Simulation summary

In the lab, IrCr3 (Pm-3n) shows a volume of 12.85 Å³/atom (diffraction). A15 IrCr3 was studied in DFT (r2SCAN), where its V/N equals 13.1 Å³/atom.
Within r²SCAN+rVV10, CaGa(HPO4)(PO4)·2H2O in P2_1 is found to have a V/N of 10.8 Å³/atom.